Benchmark for C7H7MnN7O (Cc)

### Volume
| source | value | notes |
|---|---|---|
| r2SCAN+rVV10 | 10.46 Å³/atom | calculated |
| experiment | 11.00 Å³/atom | 100 K, diffraction |